{"formula": "rhombohedral scandium aluminate", "sg": "R-3c, rhombohedral", "xc": "WC", "ΔH_f [eV atom⁻¹]": -3.27}
{"formula": "trigonal InCuRbF6", "sg": "P312, trigonal", "xc": "MS-B86bl", "ΔH_f [eV atom⁻¹]": -2.13}
{"formula": "cubic H8N2ClF", "sg": "F-43m, cubic", "xc": "r2SCAN+D3(BJ)", "remark": "doubtful: it includes the strain energy of another functional's geometry", "ΔH_f [eV atom⁻¹]": -0.78}
{"formula": "cubic SbTe", "sg": "Fm-3m, cubic", "xc": "RPA@r2SCAN", "ΔH_f [eV atom⁻¹]": 0.08}
{"formula": "monoclinic Mg2SSe", "sg": "C2/c, monoclinic", "xc": "PET-MAD-S 1.6 (machine-learned potential)", "ΔH_f [eV atom⁻¹]": -1.58}
{"formula": "orthorhombic InGa2P2As", "sg": "Pmm2, orthorhombic", "xc": "r2SCAN meta-GGA", "ΔH_f [eV atom⁻¹]": -0.43}
{"formula": "cubic Hf3MgN", "sg": "Pm-3m, cubic", "xc": "DFT (PBEsol)", "ΔH_f [eV atom⁻¹]": -0.75}
{"formula": "Ta2MnPd9", "sg": "I4/mmm", "case": "I4/mmm order with 56% unlike pairs", "xc": "PET-OMat-S (machine-learned potential)", "ΔH_f [eV atom⁻¹]": -0.43}
{"formula": "Sn2WMoTe8", "sg": "P3m1", "xc": "rev-vdW-DF2", "ΔH_f [eV atom⁻¹]": -0.03}
{"formula": "Ba4BiO6", "sg": "R-3c", "xc": "HSE06 hybrid DFT", "ΔH_f [eV atom⁻¹]": -2.15}
{"formula": "monoclinic MnInLi2Se4", "sg": "P2/m, monoclinic", "xc": "PET-OMat-S (machine-learned potential)", "ΔH_f [eV atom⁻¹]": -0.76}
{"formula": "monoclinic SnSr3Ge5P6", "sg": "Cm, monoclinic", "xc": "DFT (PBEsol)", "ΔH_f [eV atom⁻¹]": -0.46}
{"formula": "cubic Ni7Rh", "sg": "Fm-3m, cubic", "xc": "DFT (PBEsol)", "ΔH_f [eV atom⁻¹]": 0.03}
{"formula": "Rb2MnCl4", "sg": "I4/mmm", "xc": "DFT (PBEsol)", "ΔH_f [eV atom⁻¹]": -1.63}
{"formula": "NbPtS2TeSe", "sg": "P1", "case": "P1 order with 80% unlike pairs", "xc": "HSE06+D3(BJ)", "remark": "doubtful: it includes the strain energy of another functional's geometry", "ΔH_f [eV atom⁻¹]": -0.63}
{"formula": "cubic NbHfBaNaO6", "sg": "F-43m, cubic", "xc": "DFT (PBEsol)", "ΔH_f [eV atom⁻¹]": -3.05}
{"formula": "monoclinic La6AsP4Bi", "sg": "C2/m, monoclinic", "xc": "HSE06 hybrid DFT", "remark": "doubtful: it includes the strain energy of another functional's geometry", "ΔH_f [eV atom⁻¹]": -1.69}
{"formula": "tetragonal Ga3NbTi4", "sg": "I4/mmm, tetragonal", "xc": "MACE-MPA-0 (machine-learned potential)", "ΔH_f [eV atom⁻¹]": -0.39}
{"formula": "SrCaIr3Rh", "sg": "R-3m", "xc": "LAK", "remark": "doubtful: it includes the strain energy of another functional's geometry", "ΔH_f [eV atom⁻¹]": -0.44}
{"formula": "tetragonal In3AuCa", "sg": "I4mm, tetragonal", "xc": "WC", "remark": "doubtful: it includes the strain energy of another functional's geometry", "ΔH_f [eV atom⁻¹]": -0.44}
{"formula": "C3H6Se", "sg": "P21/c", "xc": "OFR2", "remark": "doubtful: it includes the strain energy of another functional's geometry", "ΔH_f [eV atom⁻¹]": -0.08}
{"formula": "BaAg2AlS4", "sg": "I-42m", "xc": "PET-MAD-S 1.6 (machine-learned potential)", "ΔH_f [eV atom⁻¹]": -1.14}
{"formula": "rhombohedral Ni3Nb", "sg": "R-3m, rhombohedral", "observed": "Ni3Nb (Pmmn): formation enthalpy = -130 kJ/mol, or -0.33 eV per atom (give or take 0.049, by calorimetry)", "xc": "r2SCAN meta-GGA", "ΔH_f [eV atom⁻¹]": -0.24}
{"formula": "tetragonal PdPtCo2Si2", "sg": "P-4m2, tetragonal", "xc": "DFT (PBEsol)", "ΔH_f [eV atom⁻¹]": -0.50}
{"formula": "tetragonal Zn4NiPt5", "sg": "P4/mmm, tetragonal", "xc": "BEEF-vdW", "ΔH_f [eV atom⁻¹]": -0.42}
{"formula": "C22H12Se4", "sg": "P-1", "xc": "r2SCAN+D3(BJ)", "ΔH_f [eV atom⁻¹]": 0.07}
{"formula": "tetragonal InZn2Pd3", "sg": "P4/mmm, tetragonal", "xc": "r2SCAN meta-GGA", "ΔH_f [eV atom⁻¹]": -0.56}
{"formula": "orthorhombic MgBa2As2", "sg": "Ibam, orthorhombic", "xc": "r2SCAN meta-GGA", "ΔH_f [eV atom⁻¹]": -1.28}
{"formula": "Ti2Co4Al3", "sg": "P-3m1", "xc": "r2SCAN-L", "remark": "doubtful: it includes the strain energy of another functional's geometry", "ΔH_f [eV atom⁻¹]": -0.55}
{"formula": "ZrSeTe", "sg": "C2/m", "xc": "HSE06 hybrid DFT", "remark": "doubtful: it includes the strain energy of another functional's geometry", "ΔH_f [eV atom⁻¹]": -1.29}
{"formula": "tetragonal Au2CoMg3", "sg": "P4/mmm, tetragonal", "xc": "LAK", "remark": "doubtful: it includes the strain energy of another functional's geometry", "ΔH_f [eV atom⁻¹]": -0.18}
{"formula": "rhombohedral strontium hexafluoroplumbate", "sg": "R-3, rhombohedral", "xc": "DFT (PBEsol)", "ΔH_f [eV atom⁻¹]": -2.68}